DFT results

| formula | symmetry | theory | result | lab value |
|---|---|---|---|---|
| scheelite-type BaMoO4 | I41/a | r2SCAN+U, quasi-harmonic to first order | mean linear thermal expansivity α (r2SCAN+U, T = 300 K) 11.7 10⁻⁶/K; linear expansion coefficient α averaged over 300–1000 K using r2SCAN with a Hubbard U correction 12.5 10⁻⁶/K; r2SCAN+U Grüneisen parameter γ at 300 K 1.13; r2SCAN+U thermal pressure coefficient at 300 K 2.16 MPa/K | linear thermal expansion coefficient 8.53 10⁻⁶/K (powder, 298 to 1273 K, high-temperature X-ray diffraction) |
| MoCaO₃ | Pnma, orthorhombic | r2SCAN+U, quasi-harmonic to first order | mean linear thermal expansivity α (r2SCAN+U, T = 300 K) 7.8 10⁻⁶/K; linear expansion coefficient α averaged over 300–1000 K using r2SCAN with a Hubbard U correction 9.0 10⁻⁶/K; r2SCAN+U Grüneisen parameter γ at 300 K 1.49; r2SCAN+U thermal pressure coefficient at 300 K 4.03 MPa/K | linear thermal expansion coefficient 11 10⁻⁶/K (perovskite, 300 to 1273 K, oxygen-deficient, in air, N2 or H2) |
| ScFeLi₂O₄ | I4̄m2, tetragonal | r2SCAN+U, quasi-harmonic to first order | mean linear thermal expansivity α (r2SCAN+U, T = 300 K) 15.9 10⁻⁶/K; r2SCAN+U Grüneisen parameter γ at 300 K 1.66; r2SCAN+U thermal pressure coefficient at 300 K 5.56 MPa/K; r2SCAN+U a-axis linear CTE at 300 K 6.0 10⁻⁶/K; r2SCAN+U linear CTE along b at 300 K 6.0 10⁻⁶/K; αc (300 K, r²SCAN+U) 35.6 10⁻⁶/K | - |
| delafossite FeCuO₂ | - | r2SCAN+U, quasi-harmonic to first order | mean linear thermal expansivity α (r2SCAN+U, T = 300 K) 5.9 10⁻⁶/K; linear expansion coefficient α averaged over 300–1000 K using r2SCAN with a Hubbard U correction 7.3 10⁻⁶/K; r2SCAN+U Grüneisen parameter γ at 300 K 0.90; r2SCAN+U thermal pressure coefficient at 300 K 2.56 MPa/K | - |
| orthorhombic VCrO₄ | Cmcm, orthorhombic | r2SCAN+U, quasi-harmonic to first order | mean linear thermal expansivity α (r2SCAN+U, T = 300 K) 4.4 10⁻⁶/K; linear expansion coefficient α averaged over 300–1000 K using r2SCAN with a Hubbard U correction 5.8 10⁻⁶/K; r2SCAN+U Grüneisen parameter γ at 300 K 0.53; r2SCAN+U thermal pressure coefficient at 300 K 1.34 MPa/K | - |